Simulation summary

ε-HfH2 (I4/mmm) / DFT-r2SCAN / length of lattice vector a: 3.466 Å / cell length c: 4.306 Å [measured: a = 3.478, c = 4.361 Å (diffraction)]
GaN in the flat-layer P6_3/mmc-type hexagonal structure (planarity imposed), 4.17% of cation sites occupied by B, in-plane lattice fixed to that of wurtzite (0001) at -2% biaxial strain, one Ga46B2N48 special quasirandom structure / r2SCAN+rVV10 (remark: not checked against measurements) / unit-cell dimension a: 3.088 Å / cell length c: 5.534 Å
wurtzite ZnO with Mg on 4.17% of the cation sites, stress-free, one quasi-random Zn46Mg2O48 cell / r2SCAN+rVV10 (remark: not checked against measurements) / unit-cell dimension a: 3.227 Å / cell length c: 5.193 Å
Heusler YPd2Pb (Fm-3m) / DFT-r2SCAN (remark: the lattice has imaginary phonons at 295 K in one or more functionals) / length of lattice vector a: 6.843 Å [measured: a = 6.74 Å (powder X-ray diffraction)]
Ca and Hf co-doped wurtzite GaN (8.33% and 8.33% of cation sites, respectively), (0001) film, +2% epitaxial strain, one Ga40Ca4Hf4N48 SQS supercell / DFT-r2SCAN (remark: not checked against measurements) / unit-cell dimension a: 3.335 Å / cell length c: 5.161 Å
Ba4Sn3O10 in the Ruddlesden-Popper structure, SG I4/mmm, stress = 0, ideal RP axes a ≤ b / DFT-PBEsol / length of lattice vector a: 4.135 Å / unit-cell edge length b: 4.135 Å / unit-cell dimension c: 29.635 Å / volume per formula unit: 253.32 Å³
a (001) superlattice of rutile TiO2 and SiO2, 1 and 1 cation planes in turn, stress-free, space group Cmmm, the ideal rutile cell's axes a ≤ b / DFT-PBEsol (remark: not checked against measurements) / length of lattice vector a: 4.431 Å / unit-cell edge length b: 4.431 Å / unit-cell dimension c: 2.783 Å / volume per formula unit: 27.32 Å³ / max. cell-angle deviation from 90°: 0.5 deg
germanium-doped rocksalt AlN, dopant site fraction 18.8%, compensating cation-vacancy site fraction 6.25%, fully relaxed Al36Ge9N48 supercell, one special quasi-random structure / DFT-PBEsol (remark: not checked against measurements) / unit-cell dimension a: 4.074 Å
wurtzite AlN with Zn on 8.33% of the cation sites and Ti on 8.33% of the cation sites, stress-free, one quasi-random Al40Zn4Ti4N48 cell / DFT (LDA) (remark: not checked against measurements) / unit-cell dimension a: 3.119 Å / cell length c: 4.952 Å
polar orthorhombic (Pca21) HfO2 with Gd on 6.25% of the cation sites and compensating vacancies on 1.56% of the O sites, (111) film at +1% biaxial strain, one quasi-random Hf30Gd2O63 cell / r2SCAN+rVV10 (remark: not checked against measurements) / unit-cell dimension a: 5.269 Å / cell parameter b: 5.059 Å / cell length c: 5.096 Å
Li2IrIn (F-43m) / RPBE / length of lattice vector a: 6.3746 Å
wurtzite ZnO doped with Hf (4.17% of cation sites), charge-compensated by cation vacancies (4.17% of cation sites), fully relaxed Zn44Hf2O48 supercell, one special quasi-random structure / DFT-r2SCAN (remark: not checked against measurements) / unit-cell dimension a: 3.257 Å / cell length c: 5.157 Å
GaN with dual cation substitution by Ca (25%) and Zr (25%) in the layered-hexagonal (h-BN-type) phase, layers held planar, fully relaxed Ga24Ca12Zr12N48 supercell, one special quasi-random structure / DFT-PBEsol (remark: not checked against measurements) / unit-cell dimension a: 3.609 Å / cell length c: 4.678 Å
Ga0.75Sc0.25N in the flat-layer P6_3/mmc-type hexagonal structure (planarity imposed), 16.7% of cation sites occupied by Al, fully relaxed Ga28Sc12Al8N48 supercell, one special quasi-random structure / DFT-r2SCAN / unit-cell dimension a: 3.414 Å / cell length c: 4.511 Å
MgCu2-type SrAl2 (Fd-3m, no. 227) / DFT-r2SCAN / length of lattice vector a: 8.262 Å [measured: a = 8.325 Å]
GaN in the flat-layer P6_3/mmc-type hexagonal structure (planarity imposed), 8.33% of cation sites occupied by Dy, fully relaxed Ga44Dy4N48 supercell, one special quasi-random structure / r2SCAN+rVV10 (remark: not checked against measurements) / unit-cell dimension a: 3.364 Å / cell length c: 4.713 Å